ZrHfPb2O6 in I4/m, No. 87 / SevenNet-l3i5 (machine-learned potential) (remark: without LO-TO splitting) / top optical phonon: 756 cm⁻¹
AuPdCoFe in Pmmm, No. 47 / SevenNet-0 (machine-learned potential) (remark: without LO-TO splitting) / top optical phonon: 168 cm⁻¹
wurtzite CdTe, biaxial ε_∥ = +3%, (0001) plane / Stillinger-Weber (force field) (remark: without LO-TO splitting) / top optical phonon: 164 cm⁻¹ [experiment: unstrained CdTe (F-43m): highest zone-centre phonon 141 cm⁻¹ (Raman scattering)]
ZnLiN in F-43m, No. 216 / PBE+D3 (remark: without LO-TO splitting) / top optical phonon: 531 cm⁻¹
SnHfSr2O6 in C2/m, No. 12 / SevenNet-0+D3(BJ) (machine-learned potential) (remark: without LO-TO splitting) / top optical phonon: 761 cm⁻¹
AlInO3 in R3c, No. 161 / DFT-PBE (remark: without LO-TO splitting) / top optical phonon: 656 cm⁻¹
rhombohedral Al4C3, biaxial ε_∥ = +3%, (0001) plane / DFT-PBEsol (remark: without LO-TO splitting) / top optical phonon: 863 cm⁻¹ [experiment: Al4C3 (R-3m): highest zone-centre phonon 864 cm⁻¹ (the highest of six Raman-active modes, at room temperature, by Raman spectroscopy, on a powder)]
Ga2CCl2 in P-3m1 / rVV10 (remark: without LO-TO splitting) / top optical phonon: 461 cm⁻¹
RuWO4 in P-42_1m, No. 113 / PET-OMat-S (machine-learned potential) (remark: without LO-TO splitting) / top optical phonon: 778 cm⁻¹
H12CrAs4Cl2I in C2/m, No. 12 / PET-OMat-S (machine-learned potential) (remark: doubtful: it relaxed to a cell whose proportions differ from the given one's by over 8%; without LO-TO splitting) / top optical phonon: 2202 cm⁻¹
FePd2Co in P2/m, No. 10 / PET-OMat-S (machine-learned potential) (remark: without LO-TO splitting) / top optical phonon: 255 cm⁻¹
Li2MgSb in P4/mmm / DFT-PBE (remark: without LO-TO splitting) / top optical phonon: 336 cm⁻¹
Pt2Si3 in P6_3/mmc, No. 194, biaxial ε_∥ = +2.4%, (0001) plane / PET-MAD-S 1.6 (machine-learned potential) (remark: without LO-TO splitting) / top optical phonon: 333 cm⁻¹
MoTe2, 2D form / DFT-r2SCAN (remark: without LO-TO splitting) / top optical phonon: 293 cm⁻¹
WSeTe in P63mc / r2SCAN+D3(BJ)-ATM (remark: without LO-TO splitting) / top optical phonon: 283 cm⁻¹
CuS in P4_2/mmc, No. 131 / PET-OMAD-S (machine-learned potential) (remark: without LO-TO splitting) / top optical phonon: 346 cm⁻¹ [experiment: CuS (hexagonal covellite, P63/mmc): highest zone-centre phonon 471 cm⁻¹ (film, Raman spectroscopy)]
B2 MnNi in Pm-3m, No. 221, biaxial ε_∥ = +2%, (001) plane / DFT-r2SCAN (remark: without LO-TO splitting) / top optical phonon: 254 cm⁻¹
B2 AlRu / DFT-PBE (remark: without LO-TO splitting) / top optical phonon: 314 cm⁻¹
Ta3C2 in P6_3/mmc, No. 194 / MACE-MPA-0 (machine-learned potential) (remark: without LO-TO splitting) / top optical phonon: 606 cm⁻¹
InScN2 in P4/mmm, No. 123, +0.75% uniaxial deformation along [001] / PET-OMat-S+D3(BJ) (machine-learned potential) (remark: without LO-TO splitting) / top optical phonon: 506 cm⁻¹
ZrHfO4 in P-4m2, No. 115 / MACE-MPA-0 (machine-learned potential) (remark: without LO-TO splitting) / top optical phonon: 630 cm⁻¹
ZrTe in P-6m2, No. 187, (0001)-plane biaxial strain: +1.5%, cell clamped out of plane / MACE-MPA-0 (machine-learned potential) (remark: without LO-TO splitting) / top optical phonon: 167 cm⁻¹
WC-type NbN, biaxial ε_∥ = -2.4%, (0001) plane / RPBE (remark: without LO-TO splitting) / top optical phonon: 530 cm⁻¹
rock-salt LiCl in Fm-3m / DFT-PBE (remark: without LO-TO splitting) / top optical phonon: 169 cm⁻¹ [experiment: LiCl (Fm-3m): highest zone-centre phonon 201 cm⁻¹ (film, far-infrared transmission)]